How well do first-principles methods describe Ba8W3Re2O24 (R-3m)?

### Volume
| source | value | notes |
|---|---|---|
| DFT (r2SCAN) | 14.71 Å³/atom | calculated |
| measured | 14.64 Å³/atom | diffraction |